Ba6In5N (R-3c, #167), under biaxial strain of -3.6% in the (11-20) plane; GGA-PBE; volume 35.4 Å³ per atom; vs observed: unstrained Ba6In5N (R-3c): volume = 35.98 Å³/atom (293 K, diffraction)
barium dititanate (C2, #5); SevenNet-0+D3(BJ) (machine-learned potential); volume 12.9 Å³ per atom; vs observed: volume = 12.70 Å³/atom (293 K, diffraction)
ZrGeO4 (Pmn21); rigid-ion Morse (force field); bulk modulus 270 GPa; vs observed: ZrGeO4 (I41/a): bulk modulus = 238 GPa
RbBr (Pm-3m); GGA-PBEsol (remark: without LO-TO splitting); highest zone-center phonon 75 cm⁻¹; vs observed: RbBr (Fm-3m): highest zone-centre phonon = 88 cm⁻¹ (film, far-infrared transmission)